Calculated properties

Q: What does GFN1-xTB (tight binding) give for hcp Ir [P63/mmc] (at 10 GPa)?
A: The volume is 14.8 Å³/atom.
Experiment gives Ir (Fm-3m) at ambient pressure a volume of 14.15 Å³/atom (diffraction).

Task: estimate the r²SCAN result for Si₃Sn [P4̄m2] (+1.6% biaxial strain in the (001) plane, other dimensions held) (remark: without LO-TO splitting).
Answer: top optical phonon 440 cm-1